DFT results

When Mg6N2PSb (P4/mmm) (-3.6% uniaxial strain along [110]) is calculated with PBEsol, the mean atomic volume is 15.0 Å^3/atom. We ran r2SCAN on RuCo2Si6 (P-3m1, trigonal) (-1% (11-20) biaxial strain) (remark: doubtful) and found that its strain energy per atom is 2.293 meV per atom. We ran PBEsol on Sn2Ge3Si3 (Cm, monoclinic) (-1% uniaxial strain parallel to [100]) and found that its longest Ge–X distance (X = first-shell neighbor) is 2.624 angstrom and its mean ε_trans is 0.192 %. We ran RPBE on ZrWO5 (I4mm, tetragonal) (remark: doubtful: it includes the strain energy of another functional's geometry) and found that its formation enthalpy is -2.42 eV per atom. When MnI2 (C2/m) (+2.4% uniaxial strain along [010]) is calculated with mBJ (remark: doubtful), the conduction-band effective mass is 1.61 mₑ. When CdAl4O7 (C2/c, monoclinic) (+2.4% uniaxial deformation along [100], cell otherwise fixed) is calculated with rSCAN, the strain energy per atom is 3.811 meV per atom and the uniaxial stress (tension positive) is 4.793 GPa. We ran LDA on Ba2GaTaO6 (Fm-3m) and found that its formation enthalpy is -3.11 eV per atom. When Bi2Sr2MgCu2O8 (I4/mmm, tetragonal) (P = 3 GPa) is calculated with PBE+D3 (remark: doubtful), the density of states within about 0.4 eV of the Fermi energy is 0.160 states/eV per atom. When Mg2Pd (P6_222, hexagonal) is calculated with r2SCAN, the calculated energy gap is 0.00 eV. We ran PBE on BVGe2 (R3m, rhombohedral) (remark: not the ground state) and found that its volumetric mass density is 4.898 g/cm^3, its mean nearest-neighbour distance is 2.195 angstrom, its unit-cell edge length a is 3.476 angstrom, its cell length c is 20.12 angstrom and its average distance from the Ge site to its first coordination shell is 2.173 angstrom. When InB4Sb5 (R3m, rhombohedral) is calculated with PBEsol, the density of states within about 0.2 eV of the Fermi energy is 0.250 states/eV per atom. When Mg3ZnO4 (Cmmm, orthorhombic) (-0.8% uniaxial strain parallel to [010]) is calculated with rigid-ion Morse (force field), the mean atomic volume is 9.4 Å^3/atom. When HgCdSe2 (P6_3mc, hexagonal) is calculated with Stillinger-Weber (force field), the bulk modulus B0 is 53 GPa. When TaSF2 (P4/mmm) (+1% biaxial strain in the (001) plane) is calculated with PBEsol, the mean atomic volume is 19.5 Å^3/atom. When NaCrN2 (I-42d, tetragonal) (-1.6% (001) biaxial strain) is calculated with PBE, the calculated energy gap is 0.00 eV. We ran LDA on a 2D sheet of Bi2Se2Te and found that its E_vac − E_CBM is 4.99 eV. We ran WC on matlockite PbFCl ((001) biaxial strain, ε∥ = +3%, ε⊥ = 0) and found that its hole conductivity effective mass (directional harmonic mean) is 1.389 mₑ. When T′-La2PdO4 is calculated with PBEsol, the formation enthalpy is -2.44 eV per atom. When ScIn7N8 (C2/m, monoclinic) (-3% uniaxial strain parallel to [001]) is calculated with PBE, the longest N–X distance (X = first-shell neighbor) is 2.382 angstrom and the mean ε_trans is 0.793 %. When a 2D sheet of Sb2SSeI2 (strained -3% along both in-plane axes) is calculated with PBE+D3, the ionization potential (IP) is 6.01 eV. When Ge2SnSiO8 (Immm) is calculated with MACE-MPA-0 (machine-learned potential), the formation enthalpy is -1.98 eV per atom. We ran PBEsol on SnGe (F-43m) and found that its formation enthalpy is 0.03 eV per atom. We ran r2SCAN on Ta2PbSiGe4 (P-42m, tetragonal) (-1% (001) biaxial strain) and found that its density of states within about 0.2 eV of the Fermi energy is 0.634 states/eV per atom. We ran LDA+U on rhombohedral CrCl3 and found that its calculated minimum direct band gap is 2.469 eV. Measurements on it find an optical gap of 1.76 eV (single crystal, low-temperature absorbance). When NaI (Fm-3m, cubic) is calculated with PBEsol, the bulk modulus B0 is 17 GPa. As measured, it has a bulk modulus of 15.6 GPa (piston displacement). We ran r2SCAN on ZrSiC2 (P6_3mc, hexagonal) (-2.25% uniaxial deformation along [0001], cell otherwise fixed) and found that its hole conductivity effective mass (directional harmonic mean) is 0.750 mₑ, its strain energy per atom is 7.916 meV per atom and its uniaxial stress (tension positive) is -8.591 GPa. We ran rSCAN on Ti4Si3Ge (P2/m, monoclinic) (+1.6% uniaxial strain parallel to [001]) and found that its density of states within about 0.2 eV of the Fermi energy is 0.486 states/eV per atom. We ran MACE-MPA-0 (machine-learned potential) on BaSr2Sn3O9 (P-3m1, trigonal) and found that its mean atomic volume is 14.1 Å^3/atom. When NbP (I4_1md, tetragonal) (+3% uniaxial strain parallel to [001]) is calculated with PBE, the lowest zone-centre optic mode frequency (negative when imaginary) is 176.0 1/cm. We ran HSE06 on CrVO4-type FePO4 (FM spin arrangement) and found that its magnetic moment is 0.83 Bohr magnetons per atom. We ran PBE on Fe6TeSe5 (R3, rhombohedral) (P = 8 GPa) (remark: doubtful) and found that its density of states within about 0.4 eV of the Fermi energy is 0.791 states/eV per atom. We ran PET-OMAD-S (machine-learned potential) on rocksalt SiC and found that its energy relative to the P63mc (form 1) phase is 657.8 meV per atom.